Simulation summary

Ba4GaTaO8 in Cmmm was studied in PBE0, where its calculated largest energy gap near the Fermi level equals 5.588 eV and its calculated highest occupied to lowest unoccupied eigenvalue gap equals 5.588 eV.

Measurements on Pb3O4 (P42/mbc) find a band gap of 2.1 eV (powder, optical). Within DFT (PBEsol), red lead (Pb3O4) in Pbam is found to have a calculated largest energy gap near the Fermi level of 0.927 eV and a calculated highest occupied to lowest unoccupied eigenvalue gap of 0.927 eV.

Measurements on undoped Sr2Ta2O7 (Cmcm) find a band gap of 4.6 eV. Within r2SCAN meta-GGA, K replacing Sr (K_Sr) (12-fold site) in strontium pyrotantalate (Sr2Ta2O7) in Cmcm (1 of 8 replaced) is found to have a calculated largest energy gap near the Fermi level of 3.505 eV and a calculated highest occupied to lowest unoccupied eigenvalue gap of 0.000 eV.

A neutral Se vacancy (V_Se) (site 2 of 3) in Pb4SnSe5 in C2/m (supercell of 30 atoms) was studied in HSE06 hybrid DFT, where its calculated largest energy gap near the Fermi level equals 0.414 eV and its calculated highest occupied to lowest unoccupied eigenvalue gap equals 0.414 eV.

Within DFT (PBEsol), Cs substituting for Rb in RbPO3 in P21/c (1 in 8) (remark: doubtful: the cell isn't fully relaxed) is found to have a calculated largest energy gap near the Fermi level of 5.274 eV and a calculated highest occupied to lowest unoccupied eigenvalue gap of 5.274 eV.

Within HSE06 hybrid DFT, NaY2AgSe4 in P2/m is found to have a calculated largest energy gap near the Fermi level of 2.532 eV and a calculated highest occupied to lowest unoccupied eigenvalue gap of 2.532 eV.

Within r2SCAN+rVV10, Ga2S2Te in I41md is found to have a calculated largest energy gap near the Fermi level of 2.442 eV and a calculated highest occupied to lowest unoccupied eigenvalue gap of 2.442 eV.

I replacing Te (I_Te) (5-fold site) in Na2PtTe2 in Cmc21 (1 of 12 replaced) was studied in HSE06 hybrid DFT, where its calculated largest energy gap near the Fermi level equals 1.229 eV and its calculated highest occupied to lowest unoccupied eigenvalue gap equals 0.000 eV.

Experiment gives undoped SiO2 (quartz, P3121) a band gap of 9.0 eV (approximate). Within DFT (PBEsol), Yb substituting for Si in α-quartz SiO2 in P3221 (1 in 9) is found to have a calculated largest energy gap near the Fermi level of 4.910 eV and a calculated highest occupied to lowest unoccupied eigenvalue gap of 0.000 eV.

A neutral V interstitial in SrHfV2O8 in P-3m1 (36-atom cell) was studied in MS-B86bl, where its calculated largest energy gap near the Fermi level equals 1.783 eV and its calculated highest occupied to lowest unoccupied eigenvalue gap equals 0.579 eV.

Within HSEsol, Cu2CdSnSeTe3 in Cm (remark: doubtful) is found to have a calculated largest energy gap near the Fermi level of 0.574 eV.

As measured, undoped GaN (P63mc) has a band gap of 3.34 eV. Se replacing Ga (Se_Ga) in wurtzite gallium nitride (1 of 18 replaced) was studied in HSE06 hybrid DFT, where its calculated largest energy gap near the Fermi level equals 1.336 eV, its calculated highest occupied to lowest unoccupied eigenvalue gap equals 1.336 eV, its total spin magnetic moment of the cell equals 1 Bohr magnetons and its maximum atom-resolved spin moment equals 0.377 Bohr magnetons.

Within DD-r2SCANH, Nb replacing Mo (Nb_Mo) (site 2 of 2) in Ba3MoO6 in R-3 (1 of 4 replaced) is found to have a calculated largest energy gap near the Fermi level of 3.376 eV, a calculated highest occupied to lowest unoccupied eigenvalue gap of 1.301 eV, a total spin magnetic moment of the cell of 1 Bohr magnetons and a maximum atom-resolved spin moment of 0.174 Bohr magnetons.

Y2VO5 in C2/c was studied in HSE06 hybrid DFT, where its calculated largest energy gap near the Fermi level equals 2.777 eV, its calculated highest occupied to lowest unoccupied eigenvalue gap equals 2.777 eV and its maximum atom-resolved spin moment equals 0.769 Bohr magnetons.

Within HSE06 hybrid DFT, a neutral Pb vacancy (V_Pb) (next to 1 S and 5 Se) in Pb7S2Se3Te2 in P-1 (supercell of 28 atoms) is found to have a calculated largest energy gap near the Fermi level of 1.084 eV and a calculated highest occupied to lowest unoccupied eigenvalue gap of 0.000 eV.

In4As3Sb in P1 was studied in HSE06 hybrid DFT, where its calculated largest energy gap near the Fermi level equals 0.249 eV and its calculated highest occupied to lowest unoccupied eigenvalue gap equals 0.249 eV.

In7Te10 in R32 was studied in PBE0-1/3, where its calculated largest energy gap near the Fermi level equals 2.913 eV and its calculated highest occupied to lowest unoccupied eigenvalue gap equals 2.913 eV.

Experimentally, undoped Sr3Ti2O7 (I4/mmm) has a band gap of 3.22 eV (powder, photoelectrochemical photocurrent spectrum). K replacing Sr (K_Sr) (12-fold site) in Ruddlesden–Popper Sr3Ti2O7 (1 of 6 replaced) was studied in HSE06 hybrid DFT, where its calculated largest energy gap near the Fermi level equals 2.945 eV, its calculated highest occupied to lowest unoccupied eigenvalue gap equals 0.000 eV, its total spin magnetic moment of the cell equals 1 Bohr magnetons and its maximum atom-resolved spin moment equals 0.142 Bohr magnetons.

Within GW (G₀W₀@r2SCAN), In5Al2As4Sb3 in Cm is found to have a calculated largest energy gap near the Fermi level of 0.459 eV and a calculated highest occupied to lowest unoccupied eigenvalue gap of 0.459 eV.

Within r2SCAN50, Li2UMo2O10 in P-1 is found to have a calculated largest energy gap near the Fermi level of 8.371 eV and a calculated highest occupied to lowest unoccupied eigenvalue gap of 8.371 eV.

Experimentally, Ag2CdGeS4 (orthorhombic) has a band gap of 2.32 eV. Within GW (G₀W₀@HSE06), wurtz-stannite Ag2CdGeS4 is found to have a calculated largest energy gap near the Fermi level of 1.903 eV and a calculated highest occupied to lowest unoccupied eigenvalue gap of 1.903 eV.

B replacing C (B_C) in Si3CGe2 in C2221 (1 of 4 replaced) was studied in HSE06 hybrid DFT, where its calculated largest energy gap near the Fermi level equals 0.551 eV and its calculated highest occupied to lowest unoccupied eigenvalue gap equals 0.000 eV.

Ga8TeSe5S2 in P1 was studied in HSE06+D3(BJ), where its calculated largest energy gap near the Fermi level equals 1.785 eV and its calculated highest occupied to lowest unoccupied eigenvalue gap equals 1.785 eV.

Experimentally, undoped MgGeP2 (sphalerite, F-43m) has a band gap of 2.0 eV. Br substituting for P in MgGeP2 in I-42d (1 in 16) was studied in HSEsol, where its calculated largest energy gap near the Fermi level equals 0.950 eV and its calculated highest occupied to lowest unoccupied eigenvalue gap equals 0.842 eV.